DFT results

GGA-PBEsol gives tetragonal HoNaRb₂F₆ in I4/m a lattice constant a of 6.213 Å and a lattice constant c of 8.922 Å. r2SCAN meta-GGA predicts that orthorhombic MnCaSrSe₃ in Cmcm (remark: not the ground state) has a lattice constant a of 4.200 Å, a lattice constant b of 13.78 Å and a lattice constant c of 11.13 Å. r2SCAN meta-GGA predicts that Sb substituting for Nb in Nb2C in P-3m1 (1 in 18) has a lattice constant a of 3.126 Å, a lattice constant c of 5.039 Å, a mean distance from the doped site to its 3 nearest neighbours of 2.522 Å and a change in volume per atom of 0.702 %. r2SCAN meta-GGA gives Sb replacing P in a sheet of YPSe₄ (site fraction 1/6) a lattice constant a of 6.759 Å, a lattice constant b of 6.964 Å, a height between the outermost atoms of 5.735 Å, a mean distance from the doped site to its 4 nearest neighbours of 2.484 Å and a change in area per atom of 1.670 %. r2SCAN meta-GGA predicts that Sc3GeN2 in P63/mmc has a lattice constant a of 3.219 Å and a lattice constant c of 18.69 Å. r2SCAN meta-GGA predicts that cubic Rh₇Yb₄Sb₆ in Im3̄m has a lattice constant a of 8.718 Å. Experiment gives it a = 8.652 Å (293 K, diffraction). r2SCAN meta-GGA gives C replacing Al in orthorhombic Al₂Ru in Fddd (site fraction 1/32) a lattice constant a of 4.704 Å, a lattice constant b of 7.974 Å, a lattice constant c of 8.783 Å, a mean distance from the doped site to its 10 nearest neighbours of 2.605 Å and a change in volume per atom of -0.141 %. r2SCAN+rVV10 predicts that monoclinic ReMoS₃Te in Pm has a lattice constant a of 5.614 Å, a lattice constant b of 3.229 Å and a lattice constant c of 13.19 Å.